Computed values

iridium monosilicide (IrSi) (P21/c), (010) surface plane, film thickness 11.4 Å by HSE06 → workfunction 4.75 eV; vs expt.: IrSi (Pnma): work function = 5.08 eV (photoemission in UHV)